How well do first-principles methods describe CeRh2Sn2 (P4/nmm)?

Lattice constant c. Calculations give 10.74 Å with DFT (PBEsol). Experiment gives 10.561 Å (polycrystal).

Lattice constant a. Calculations give 4.398 Å with DFT (PBEsol). In the lab it is 4.472 Å (polycrystal).